Compound & Symmetry & Case & expt. & Theory & Remark & Result \\
\hline
Sn3Ge4Si3 & Cm & - & - & optB88-vdW & - & density of states within about 0.2 eV of the Fermi energy 0.061 states/eV per atom \\
ZrZnP & P-62m, hexagonal & +1.2% uniaxial deformation along [0001] & - & DFT (PBE) & - & density of states within about 0.2 eV of the Fermi energy 0.572 states/eV per atom; energy relative to the unstrained structure 0.745 meV/atom; σ$_{uniaxial}$ (tensile > 0) 1.329 GPa \\
Ni4Al2BiSb & Pm & +1% uniaxial strain along [001] & - & LDA (VWN) & - & density of states within about 0.2 eV of the Fermi energy 0.417 states/eV per atom \\
tantalum monocarbide (TaC) & P6$_3$/mmc, hexagonal & at the lattice parameters of TaN & - & revPBE & - & density of states within about 0.2 eV of the Fermi energy 0.617 states/eV per atom; average Fermi velocity 4.550 10⁵ m/s \\
Sn$_2$SbTaO$_6$ & P4/mmm, tetragonal & pressurized to 8 GPa & - & DFT (PBE) & - & density of states within about 0.2 eV of the Fermi energy 0.238 states/eV per atom \\
LaMnPS & P4/nmm & at 8 GPa & - & DFT (LDA) & - & density of states within about 0.2 eV of the Fermi energy 0.637 states/eV per atom; spin polarisation in the vicinity of the Fermi level -4.57 %; largest atomic spin magnetic moment 1.377 μB \\
In$_2$NAs & P3m1, trigonal & - & - & PBE+D3 & - & density of states within about 0.2 eV of the Fermi energy 0.204 states/eV per atom \\
TiS & P63/mmc & -1.6% uniaxial strain along [0001] & - & DFT (PBEsol) & - & density of states within about 0.2 eV of the Fermi energy 0.610 states/eV per atom; energy relative to the unstrained structure 3.265 meV/atom; σ$_{uniaxial}$ (tensile > 0) -4.032 GPa \\
Sr$_2$TiRuO$_6$ & I4/m, tetragonal & biaxial ε$_∥$ = -0.8%, (001) plane & - & LAK & - & density of states within about 0.2 eV of the Fermi energy 0.216 states/eV per atom; spin polarisation in the vicinity of the Fermi level -100 %; largest atomic spin magnetic moment 1.485 μB \\
Ni3Ga & Pm-3m & - & - & DFT (LDA) & - & density of states within about 0.2 eV of the Fermi energy 1.075 states/eV per atom; average Fermi velocity 2.118 10⁵ m/s; spin polarisation in the vicinity of the Fermi level -33.87 %; largest atomic spin magnetic moment 0.243 μB \\
MnFe$_2$Co & R-3m, rhombohedral & +2% uniaxial deformation along [11-20] & - & DFT (PBE) & doubtful & density of states within about 0.2 eV of the Fermi energy 1.330 states/eV per atom; average Fermi velocity 2.788 10⁵ m/s; spin polarisation in the vicinity of the Fermi level -14.67 %; largest atomic spin magnetic moment 1.915 μB; energy relative to the unstrained structure 2.434 meV/atom; σ$_{uniaxial}$ (tensile > 0) 3.481 GPa \\
BaTl$_2$ & P6/mmm, hexagonal & - & - & DFT (r2SCAN) & - & density of states within about 0.2 eV of the Fermi energy 0.742 states/eV per atom; average Fermi velocity 5.811 10⁵ m/s \\
Ni3Sn2Bi2 & Cm & +1% uniaxial strain along [100] & - & DFT (PBE) & - & density of states within about 0.2 eV of the Fermi energy 0.523 states/eV per atom; energy relative to the unstrained structure 0.524 meV/atom; σ$_{uniaxial}$ (tensile > 0) 0.990 GPa \\
hexagonal Ag2O & P-3m1 & - & - & LDA (VWN) & - & density of states within about 0.2 eV of the Fermi energy 0.614 states/eV per atom; average Fermi velocity 3.919 10⁵ m/s \\
Ni$_2$GeSi & Pmn2$_1$, orthorhombic & biaxial ε$_∥$ = +1%, (010) plane & - & DFT (PBE) & - & density of states within about 0.2 eV of the Fermi energy 0.318 states/eV per atom; energy relative to the unstrained structure 1.757 meV/atom; average of the two in-plane principal stresses (tension taken as positive) 2.252 GPa \\
Pt$_2$GeSi & Pmn2$_1$, orthorhombic & - & - & DFT (PBEsol) & - & density of states within about 0.2 eV of the Fermi energy 0.234 states/eV per atom \\
VPtTe4 & P2/m & +6.75% shear strain between [100] and [010] & - & DFT (LDA) & - & density of states within about 0.2 eV of the Fermi energy 0.669 states/eV per atom; spin polarisation in the vicinity of the Fermi level 47.83 %; largest atomic spin magnetic moment 1.414 μB \\
FeCoNi$_2$ & Cmmm, orthorhombic & - & - & DFT (PBE) & - & density of states within about 0.2 eV of the Fermi energy 0.797 states/eV per atom; average Fermi velocity 3.167 10⁵ m/s; spin polarisation in the vicinity of the Fermi level -61.43 %; largest atomic spin magnetic moment 2.704 μB; free-carrier plasma energy averaged over all directions 6.076 eV; orientation-averaged ρλ product 7.719 10⁻¹⁶ Ω m² \\
Sc$_2$MoN$_2$O$_2$ & P-6m2, hexagonal & - & - & LAK & - & density of states within about 0.2 eV of the Fermi energy 0.427 states/eV per atom \\
Nb$_4$ZnPbC$_2$ & P-6m2, hexagonal & - & - & DFT (PBEsol) & - & density of states within about 0.2 eV of the Fermi energy 0.494 states/eV per atom \\
InFePBr & P4mm, tetragonal & - & - & DFT (LDA) & - & density of states within about 0.2 eV of the Fermi energy 0.836 states/eV per atom; average Fermi velocity 2.419 10⁵ m/s; spin polarisation in the vicinity of the Fermi level -25.08 %; largest atomic spin magnetic moment 2.113 μB \\
GeSnC & P3m1, trigonal & - & - & DFT (PBE) & - & density of states within about 0.2 eV of the Fermi energy 0.396 states/eV per atom \\
CaTi$_2$Pb$_2$ & P4/nmm, tetragonal & pressurized to 2 GPa & - & DFT (PBEsol) & - & density of states within about 0.2 eV of the Fermi energy 1.653 states/eV per atom \\
Ga4ISe2S & Cm & - & - & PW91 & - & density of states within about 0.2 eV of the Fermi energy 0.417 states/eV per atom \\
CuO & P42/mnm & - & - & DFT (LDA) & - & density of states within about 0.2 eV of the Fermi energy 0.998 states/eV per atom \\
L10-ordered PdFe & - & - & ordered moment 3.01 μB (for Fe, extrapolated from room temperature to 0 K, by neutron diffraction) & vdW-DF2 & - & density of states within about 0.2 eV of the Fermi energy 0.591 states/eV per atom; average Fermi velocity 5.089 10⁵ m/s; spin polarisation in the vicinity of the Fermi level -61.17 %; largest atomic spin magnetic moment 2.882 μB \\
HfWCSi & R3m, rhombohedral & -1% uniaxial deformation along [1-100] & - & DFT (PBEsol) & - & density of states within about 0.2 eV of the Fermi energy 0.434 states/eV per atom; average Fermi velocity 3.942 10⁵ m/s; energy relative to the unstrained structure 0.911 meV/atom; σ$_{uniaxial}$ (tensile > 0) -1.874 GPa \\
NbTaC & P3m1, trigonal & - & - & DFT (PBEsol) & - & density of states within about 0.2 eV of the Fermi energy 0.296 states/eV per atom; average Fermi velocity 3.201 10⁵ m/s \\
Sr2TiNbO6 & P4/mmm & +3% biaxial strain in the (001) plane & - & DFT (PBEsol) & - & density of states within about 0.2 eV of the Fermi energy 0.225 states/eV per atom; energy relative to the unstrained structure 25.81 meV/atom; average of the two in-plane principal stresses (tension taken as positive) 10.34 GPa \\
Ti$_4$Mo$_2$CN & P-3m1, trigonal & - & - & DFT (LDA) & - & density of states within about 0.2 eV of the Fermi energy 0.922 states/eV per atom \\
molybdenum monophosphide (MoP) & P-6m2, hexagonal & pressurized to 2.5 GPa & - & rSCAN & - & density of states within about 0.2 eV of the Fermi energy 0.372 states/eV per atom; average Fermi velocity 6.395 10⁵ m/s \\
SrTiI2 & P-3m1 & - & - & DFT (LDA) & - & density of states within about 0.2 eV of the Fermi energy 0.853 states/eV per atom; average Fermi velocity 2.230 10⁵ m/s \\